Calculated properties

According to DFT-LDA, Zr5Al2Ge3 (space group R-3m) has an energy of formation of -0.50 eV per atom.
At the HSE06 hybrid DFT level, Li6TaBiO8 (space group Fmm2) (-2% [010] uniaxial strain) shows a volume of 9.6 Å³ per atom.
According to M05, Sb4Ta2O11 (space group P-1) has a computed band gap of 4.65 eV.
According to EAM (force field), Co4Ni (space group Immm) ((100) biaxial strain, ε = +2%) has an energy relative to the unstrained cell of 10.97 meV/atom and a mean in-plane stress, positive in tension of 7.704 GPa.
According to HSE06 hybrid DFT, CoNi4Cu4In3 (space group P3m1) (3 GPa) has a density of states within about 0.4 eV of the Fermi level of 0.323 states/eV per atom, a spin polarisation near the Fermi level of -12.07 % and a largest spin moment on one atom of 2.139 μB.
According to r2SCAN meta-GGA, SrAgTeI (space group P4/nmm) has a hole mass (harmonic mean over directions) of 1.121 m_e.
Experiment gives TiAg (P4/nmm) a formation enthalpy of -3.199 kJ/mol, or -0.01658 eV/atom (powder, direct synthesis calorimetry). At the GGA-PBEsol level, TiAg (space group Imma) shows an energy of formation of 0.12 eV per atom.
According to GGA-PBEsol, CaMgPH (space group P63mc) has a density of 2.195 g/cm³, a mean distance to the nearest neighbour of 2.191 Å, a lattice constant a of 4.185 Å, a lattice constant c of 9.611 Å and a mean distance from the Mg site to its first shell of neighbours of 1.892 Å.
According to DFT-LDA, SrCuAs (space group P63/mmc) has a density of states within about 0.2 eV of the Fermi level of 0.097 states/eV per atom.
According to PET-OMat-S (machine-learned potential), Hf7P3 (space group P63mc) has a bulk modulus of 135 GPa.
According to AM05, ScCu2Zn (space group P4/mmm) (P4/mmm ordered phase, 67% dissimilar pairs) has a density of states within about 0.4 eV of the Fermi level of 0.690 states/eV per atom.
According to r2SCAN+D3(BJ), alpha-tetrathiafulvalene (C6H4S4) (space group P21/c) (0.5 GPa) has a computed band gap of 1.34 eV.
At the MACE-MPA-0 (machine-learned potential) level, Pb6Se5 (space group C2/m) shows a shear modulus (Hill average) of 12.57 GPa, a Young's modulus (Hill average) of 32.75 GPa, a Poisson's ratio (Hill average) of 0.302, a longitudinal speed of sound in a polycrystal of 2.355 km/s, a transverse speed of sound in a polycrystal of 1.253 km/s and an elastic Debye temperature of 132.9 K.
According to GGA-PBEsol, a sheet of NpI3 (remark: doubtful) has a work function of 4.53 eV.
According to GGA-PBEsol, MnFe2 (space group Fmmm) has a net moment of 1.65 μB per atom.
Experiment gives unstrained ZrRuSi (P-62m) a volume of 15.78 Å³/atom (diffraction). According to GGA-PBEsol, ZrRuSi (space group Pnma) (-1.2% [001] uniaxial strain) has a volume of 15.8 Å³ per atom.
According to G0W0+BSE, CS2 (space group Cmce) (at 4 GPa) has a binding energy of the lowest direct exciton of 0.976 eV and a refractive index at 589 nm with excitons of 2.216.
At the GGA-PBEsol level, MoCo4Al5 (space group P4/mmm) ((001) biaxial strain, ε = -2.4%) shows a volume of 11.9 Å³ per atom.
According to PET-OMat-S (machine-learned potential), Cu3Pb (space group Pmmn) has a shear modulus (Hill average) of 17.70 GPa, a Young's modulus (Hill average) of 49.00 GPa, a Poisson's ratio (Hill average) of 0.384, a longitudinal speed of sound in a polycrystal of 3.030 km/s, a transverse speed of sound in a polycrystal of 1.315 km/s and an elastic Debye temperature of 175.0 K.
According to GGA-PBEsol, Ba2SrRuS6 (space group I4/m) (3 GPa) has a largest spin moment on one atom of 0.000 μB.
According to r2SCAN meta-GGA, Cu4Ca2SiGeS8 (space group Amm2) has an energy of formation of -0.95 eV per atom.
According to MACE-MPA-0 (machine-learned potential), NbV4Rh5 (space group P4/mmm) (remark: without LO-TO splitting) has a top optical phonon of 253 cm⁻¹.
According to BLYP, Ca2Ni6SiC (space group R-3m) has a density of states within about 0.2 eV of the Fermi level of 0.483 states/eV per atom.
According to GGA-PBEsol, PdAgZnAl (space group P-43m) has a bulk modulus of 138 GPa.
When KNbO3 (P4mm) is measured, the volume is 12.98 Å³/atom (diffraction). At the GGA-PBEsol level, rhombohedral perovskite KNbO3 shows a volume of 12.8 Å³ per atom.
According to r2SCAN+D3(BJ), Si2H8N2 (space group P21/c) (2 GPa) has a mean electron mass of 0.60 electron masses.
According to BEEF-vdW, YTlSeTe (space group P-6m2) has an energy of formation of -1.24 eV per atom.
According to rev-vdW-DF2, CaNi2Sb2O4Se2 (space group I4/mmm) (+2.4% uniaxial strain along [110]) has a volume of 16.6 Å³ per atom.
At the GGA-PBEsol level, ordered Si0.5Sn0.5 (space group Pm-3m) shows a reflectance at 589 nm of 93.39 %, a refractive index at 589 nm of 0.992, an extinction coefficient at 589 nm of 7.491, a refractive index at 193 nm of 0.218 and an extinction coefficient at 193 nm of 2.357.
At the DFT-LDA level, AuHg2GaS4 (space group I-42m) (remark: without LO-TO splitting) shows a top optical phonon of 338 cm⁻¹.
According to GGA-PBEsol, Y3Co3Ge (space group Cmcm) has an energy of formation of -0.40 eV per atom.
According to rev-vdW-DF2, TlGaSSe (space group P3m1) (+0.75% [1-100] uniaxial strain) has a volume of 26.1 Å³ per atom.